crystal	space group	case	theory	remark	result	experimental value
C10F4N4S4	#14	at the lattice parameters of C10H4N4S4	rVV10	-	CBM effective mass 2.32 m_e	-
BrCl2INiRb2	#38	-	DFT-r2SCAN	-	heat of formation -1.5 eV atom⁻¹	-
ordered Ba0.5Sr0.5Cd	#160	at the lattice parameters of BaSrZn2	DFT-PBEsol	-	θD^el 85.55 K	-
CSe2 (carbon diselenide)	#64	-	mTASK	-	calculated bandgap energy 3.4 eV	-
CrPt2Sn	#225	-	optB86b-vdW	not the ground state	net magnetization 0.9 μ_B/atom	-
AsLu2O2	#139	-	DFT-HSE06	-	calculated bandgap energy 0.0 eV	-
BaLiBi	P63/mmc	-	DFT-HSE06	-	calculated bandgap energy 1.1 eV	-
IPPbZr	#160	-	DFT (LDA)	doubtful: it includes the strain energy of another functional's geometry	heat of formation -0.6 eV atom⁻¹	-
NbPt	#62	-	DFT-PBEsol	-	N(E) within ~0.4 eV of EF 0.724 states/eV per atom; isotropic shear modulus μ (Hill approximation) 70.81 GPa; Hill Young's modulus EH 193.6 GPa; Poisson's ratio (Voigt–Reuss–Hill average) 0.367; longitudinal sound velocity vl (polycrystalline) 4.784 km/s; polycrystalline transverse sound velocity 2.193 km/s	-
CrTeBr	C2/m	-	DFT-r2SCAN	-	largest local spin magnetic moment μ_spin 3.354 μ_B	-
BaClF	#129	-	PBE0	-	calculated bandgap energy 7.6 eV	-
Tl2MnSnTe4	I-42m	-	TPSS	-	net magnetization 0.0 μ_B/atom	-
Ir2NiSe4	#12	uniaxially strained by -2.4% along [001]	DFT (LDA)	-	N(E) within ~0.2 eV of EF 0.721 states/eV per atom	-
Cu2CdSnTe4	Aem2	-	DFT-PBEsol	doubtful: it relaxed to a cell whose proportions differ from the given one's by over 8%	bulk modulus K 49 GPa	-
ordered Cd0.8Zn0.2S	#119	-2.4% biaxial strain in (001), no Poisson relaxation	DFT-PBEsol	doubtful	589 nm extinction coefficient 0.254	-
Cs2CuKRb2Sb2	#166	biaxially strained by +2% in the (10-10) plane	DFT-PBEsol	-	CBM effective mass 0.18 m_e	-
As4CaCo4Sr	#97	-	r2SCAN+rVV10	-	N(E) within ~0.2 eV of EF 0.503 states/eV per atom	-
Li2SiSrTe4	#23	-	SOGGA	-	CBM effective mass 0.30 m_e	-
MgZr2Pt4Zn	R3m	R3m order with 50% unlike pairs	DFT-PBEsol	-	N(E) within ~0.4 eV of EF 0.522 states/eV per atom; energy relative to the R-3m ordering with 100% unlike pairs 60.11 meV per atom	-
GeLiNO	#148	-	DFT-r2SCAN	-	CBM effective mass 0.81 m_e	-
Cl6GaSb	#148	-	DFT-PBEsol	-	V/N 24 Å³ per atom	Cl6GaSb (P21/c): volume = 29.48 Å³/atom (diffraction)
B2CrNb	#38	-	OFR2	-	V/N 10 Å³ per atom	-
Ga3Y5	#193	-	PET-OMAD-S (machine-learned potential)	-	heat of formation -0.5 eV atom⁻¹	-
Al2CuNi2Pt	#38	uniaxially strained by -1.6% along [001]	DFT (LDA)	-	N(E) within ~0.2 eV of EF 0.435 states/eV per atom	-
TaAs2 (tantalum diarsenide)	#12	[010], [001] shear strain component = +2.25%	DFT-HSE06	-	calculated bandgap energy 0.0 eV	-
AlLa2MnO6	#123	-	DFT-PBEsol	doubtful	heat of formation -3.0 eV atom⁻¹	-
Ba4TiRuO8	Cmmm	-	r2SCAN-L	-	largest local spin magnetic moment μ_spin 1.360 μ_B	-
ordered Mg0.25Zn0.75Se	#115	-	DFT-HSE06	-	calculated direct band gap 2.599 eV; hole effective mass (harmonic mean over directions) 0.351 m_e	-
Al10CuNi8Rh	#139	-	PBEsol+DMFT	-	maximum long-time d-shell magnetic moment in the paramagnetic phase 0.051 μ_B; maximum instantaneous local moment of a d shell 1.076 μ_B; quasi-particle mass in units of the bare band mass 1.136	-
Au2Ni3PdTa2	#72	Ibam configuration, 25% heteroatomic pairs	DFT-r2SCAN	-	calculated bandgap energy 0.0 eV	-
AuMnRh4	#2	-	DFT-PBEsol	-	heat of formation 0.0 eV atom⁻¹	-
CoNi2	#12	-	DFT-PBEsol	-	lattice parameter a 7.715 Å; b-axis lattice constant 3.459 Å; lattice constant c 4.895 Å; crystallographic density Dx 9.420 g/cm3; mean nearest-neighbour distance 2.426 Å; β angle of the conventional unit cell 107.9 degrees	-